Calculated properties

When Ti$_{2}$ZnN in P6$_{3}$/mmc, hexagonal is calculated with DFT-r2SCAN, the lattice constant a is 3.009 Å, the lattice constant c is 13.32 Å, the density is 5.569 g/cm³, the mean distance to the nearest neighbour is 2.255 Å, the shortest distance from N to its first shell of neighbours is 2.072 Å and the longest distance from N to its first shell of neighbours is 2.072 Å. We ran DFT-PBEsol on Co$_{3}$Ni in R$\bar{3}$m, rhombohedral (-1.5% (0001) biaxial strain) and found that its density of states within about 0.2 eV of the Fermi level is 1.017 states/eV per atom, its mean Fermi velocity is 3.256 10⁵ m/s, its spin polarisation near the Fermi level is -70.96 %, its largest spin moment on one atom is 1.714 μB, its energy relative to the unstrained cell is 9.139 meV/atom and its mean in-plane stress, positive in tension is -8.718 GPa. When CsRbK4I6 in C2/m is calculated with PET-OMat-S (machine-learned potential), the lowest optical phonon at the zone centre (negative if imaginary) is 26.39 cm⁻¹. When K$_{2}$Ru$_{4}$As$_{3}$P in Amm2, orthorhombic is calculated with DFT-PBEsol, the density of states within about 0.2 eV of the Fermi level is 0.540 states/eV per atom. When SrLaAgSe$_{3}$ in C2/m, monoclinic is calculated with HSEsol, the calculated smallest direct gap is 1.682 eV. When Ba$_{2}$HfFeO$_{6}$ in Fm$\bar{3}$m, cubic is calculated with CHGNet 0.3.0 (machine-learned potential), the shear modulus (Hill average) is 52.18 GPa, the Young's modulus (Hill average) is 136.5 GPa, the elastic constant C11 is 169.0 GPa, the elastic constant C12 is 92.76 GPa, the elastic constant C44 is 64.40 GPa and the Poisson's ratio (Hill average) is 0.307. When IrRu5 in Cmmm (-1% biaxial strain in the (001) plane) is calculated with DFT-r2SCAN, the volume is 14 Å³ per atom. We ran DFT-HSE06 on VRh3 in Pm-3m and found that its energy of formation is -0.5 eV per atom. We ran DFT-r2SCAN on In$_{4}$PN$_{2}$Sb in I$\bar{4}$, tetragonal and found that its reflectance at 589 nm is 35.95 %, its refractive index at 589 nm is 3.502, its extinction coefficient at 589 nm is 1.266, its refractive index at 193 nm is 1.645 and its extinction coefficient at 193 nm is 2.086. When murdochite-type Mg$_{6}$MnO$_{8}$ is calculated with BEEF-vdW, the energy of formation is -2.6 eV per atom. We ran r²SCAN+SOC on Mn$_{3}$Al$_{5}$ in P4/mmm, tetragonal and found that its density of states within about 0.2 eV of the Fermi level is 0.493 states/eV per atom, its largest spin moment on one atom is 2.704 μB and its largest orbital moment on one atom, in size is 0.014 μB. We ran HSEsol on CoAu$_{2}$In$_{2}$ in P3m1, trigonal and found that its density of states within about 0.2 eV of the Fermi level is 0.250 states/eV per atom, its spin polarisation near the Fermi level is -12.34 % and its largest spin moment on one atom is 2.023 μB. When C2N2S3 (Pnma) at ambient pressure is measured, the volume is 20.20 Å³/atom (diffraction). We ran optPBE-vdW on C$_{2}$N$_{2}$S$_{3}$ in Pnma, orthorhombic (under 2 GPa) and found that its volume is 18 Å³ per atom. We ran HISS on HfZrCo$_{2}$Au$_{2}$Zn$_{2}$ in P$\bar{4}$m2, tetragonal and found that its net moment is 0.5 μB per atom. When L10 NiPd is calculated with DFT-PBEsol, the bulk modulus is 209 GPa. We ran DFT (LDA) on C$_{2}$H$_{6}$Ca in P2$_{1}$/c, monoclinic (remark: doubtful: it includes the strain energy of another functional's geometry) and found that its energy of formation is -0.3 eV per atom. We ran evGW0@r²SCAN on SnSi$_{4}$O$_{9}$ in C2, monoclinic and found that its calculated band gap is 5.6 eV. We ran DFT-r2SCAN on Sc4TeS2 in Cmcm (+1.5% biaxial strain in the (010) plane) and found that its longest distance from Sc to its first shell of neighbours is 2.609 Å and its strain normal to the (010) plane is -1.809 %. We ran DFT-r2SCAN on MgZn$_{3}$S$_{3}$Se in Cm, monoclinic and found that its bulk modulus is 70 GPa. We ran DFT-r2SCAN on Ba$_{2}$BiBr in R$\bar{3}$m, rhombohedral (under biaxial strain of -3% in the (0001) plane, other dimensions fixed) and found that its mean in-plane stress, positive in tension is -1.970 GPa. We ran rev-vdW-DF2 on LaInSe3 in R3m and found that its elastic constant C13 is 19.03 GPa, its elastic constant C33 is 43.42 GPa, its elastic constant C44 is 11.61 GPa and its Poisson's ratio (Hill average) is 0.306. When Ce$_{2}$N$_{2}$Cl$_{5}$ in Cmmm, orthorhombic is calculated with DFT-r2SCAN, the volume is 27 Å³ per atom. We ran PET-OMat-S (machine-learned potential) on Co$_{3}$AgPt$_{2}$Sb$_{6}$ in R$\bar{3}$, rhombohedral and found that its elastic constant C44 is 48.04 GPa, its Poisson's ratio (Hill average) is 0.322, its longitudinal speed of sound in a polycrystal is 4.117 km/s, its transverse speed of sound in a polycrystal is 2.110 km/s and its elastic Debye temperature is 262.4 K. When CdFe$_{3}$O$_{4}$ in R$\bar{3}$m, rhombohedral is calculated with LDA+U, the volume is 10 Å³ per atom.